| Formula | Space group | Theory | Average volume per atom [Å³/atom] | measured |
|---|---|---|---|---|
| triclinic C18H14N2O3S | #2 | r2SCAN+rVV10 | 9.3 | - |
| monoclinic SrAu2Sn2 | #12 | DFT-r2SCAN | 25.5 | - |
| YAgAs2 | I4/mmm | DFT-r2SCAN | 20.6 | - |
| monoclinic Sc3Zr2Co2 | #12 | DFT-r2SCAN | 19.6 | - |
| cubic Mn3As7 | #229 | DFT-r2SCAN | 15.9 | - |
| monoclinic Sr2AuBi2 | #12 | r2SCAN+rVV10 | 31.6 | - |
| monoclinic Ba2Mg5Zn4 | #12 | DFT-r2SCAN | 27.0 | - |
| orthorhombic LaNpF6 | #44 | DFT-r2SCAN | 13.5 | - |
| tetragonal SrScRh2 | #123 | DFT-r2SCAN | 19.5 | - |
| Mg5Rh6Ge | Immm | DFT-r2SCAN | 14.4 | - |
| monoclinic SrNiZn11 | #12 | DFT-r2SCAN | 15.4 | - |
| tetragonal BaAgZnAs2 | #119 | DFT-r2SCAN | 23.4 | - |
| orthorhombic Sc2Zn2Al | #71 | DFT-r2SCAN | 18.5 | - |
| Ta5Fe6Al | Immm | DFT-r2SCAN | 13.9 | - |
| trigonal NaTlNpBr6 | #163 | r2SCAN+rVV10 | 35.6 | - |
| monoclinic Sr3CaPt | #15 | r2SCAN+rVV10 | 42.6 | - |
| tetragonal Y4BSeS2 | #119 | DFT-r2SCAN | 21.6 | - |
| La2Au4Zn3In | P-4m2 | DFT-r2SCAN | 21.6 | - |
| trigonal Ni3Zn2Al | #164 | DFT-r2SCAN | 11.6 | - |
| trigonal ScZrPt2Zn2 | #164 | DFT-r2SCAN | 16.9 | - |
| monoclinic Ba5Cd2Sb4O2 | #12 | r2SCAN+rVV10 | 29.5 | volume 29.47 Å³/atom (200 K, diffraction) |
| trigonal Sc2ZrRu3 | #164 | DFT-r2SCAN | 16.6 | - |
| orthorhombic W2Rh5Pt | #38 | DFT-r2SCAN | 14.2 | - |
| monoclinic ordered Sc3Te0.5Se1.5 | #11 | DFT-r2SCAN | 22.4 | - |
| orthorhombic RbGdNiO3 | #63 | r2SCAN+U | 17.4 | - |
| rhombohedral Tl4La3InS8 | #166 | r2SCAN+rVV10 | 27.7 | - |
| orthorhombic MnNi2 | #62 | DFT-r2SCAN | 11.6 | - |
| orthorhombic Ba2Pd3As | #25 | DFT-r2SCAN | 26.2 | - |
| monoclinic MnCr2Te6 | #12 | r2SCAN+rVV10 | 26.2 | - |
| RbK2Au3Sb2 | R-3m | r2SCAN+rVV10 | 30.1 | - |
| orthorhombic Fe2Rh | #63 | DFT-r2SCAN | 12.9 | - |
| rhombohedral ScP2S6 | #146 | r2SCAN+rVV10 | 22.6 | - |